Calculated properties

Crystal & Space group & System & Method & Remark & Result & experimental value \\
\hline
Mg$_4$RhAg & No. 123 & - & DFT (PBEsol) & - & single-crystal elastic constant C33 68.31 GPa; single-crystal elastic constant C44 63.00 GPa; ν (Hill average) 0.261; longitudinal wave speed c$_L$ in a polycrystal 4.898 km s⁻¹; transverse wave speed c$_T$ in a polycrystalline solid 2.786 km s⁻¹; elastic Debye temperature θ$_D$ 353.3 K & - \\
CsRb$_2$Ir$_3$Se$_6$ & No. 8 & - & DFT (r2SCAN) & without LO-TO splitting & highest optical phonon frequency at Γ 220 cm^-1 & - \\
alpha-PbO2-type GeO$_2$ & - & - & HISS & - & calculated E$_{gap}$ 5.6 eV & GeO2 (rutile, P42/mnm): band gap 4.6 eV (single crystal, spectroscopic ellipsometry) \\
MgZn$_2$SeTe$_2$ & No. 156 & +3.6% [0001] uniaxial strain & hybrid DFT (HSE06) & - & calculated E$_{gap}$ 1.4 eV & - \\